- BeHgMgSe3 (space group Imm2): r²SCAN+rVV10 theoretical band gap 1.43 eV
- zinc metasilicate (space group C2/m, #12): PBEsol theoretical band gap 2.87 eV
- TiPtSSe3 (space group Pm), -0.75% biaxial strain in the (100) plane: HSE06+D3(BJ) theoretical band gap 0.26 eV
- barium aluminum niobate (space group Fm-3m, #225), uniaxial strain ε = -1.2% along [111]: DSH theoretical band gap 5.54 eV
- HgAu2SiSSe3 (space group Cm, #8): HSE06 theoretical band gap 1.55 eV
- Ba-Ni-Sn compound BaNiSn3 (space group I4mm, #107), (001) biaxial strain, ε = -2%: SG4 theoretical band gap 0.00 eV
- Ba-Cu-Zn-Ga compound BaCuZnGa (space group R3m, #160): PBEsol theoretical band gap 0.00 eV
- 3R-tungsten diselenide: r²SCAN+D3(BJ) theoretical band gap 1.16 eV; vs experimental value: WSe2 (2H, P63/mmc): band gap = 1.3 eV (time-resolved ARPES)
- NbNiSi (space group I4/mmm): HSE06 theoretical band gap 0.00 eV
- Hf-Zr-Cr-Mo compound HfZrCrMo3 (space group R3m, #160): PBEsol theoretical band gap 0.00 eV
- potassium tetrathiophosphate (space group I-43m, #217): PBEsol theoretical band gap 2.66 eV
- Sr2CaO2ClBr (space group I4mm): r2SCAN theoretical band gap 3.88 eV
- Li2H6PtO6 (space group P-3, #147): HSE06+D3 theoretical band gap 4.60 eV
- Cs2Bi2O5 (space group P1), -2.25% uniaxial strain along [100]: HSEsol theoretical band gap 2.41 eV
- ordered In2STe1.5Se0.5 (space group P1, #1), (010) biaxial strain, ε = +2%: WC theoretical band gap 0.91 eV
- ordered Cd0.25Zn0.5Hg0.25Se0.25Te0.75 (space group Cm, #8), +2% biaxial strain parallel to (001), zero out-of-plane strain: sX-LDA theoretical band gap 0.82 eV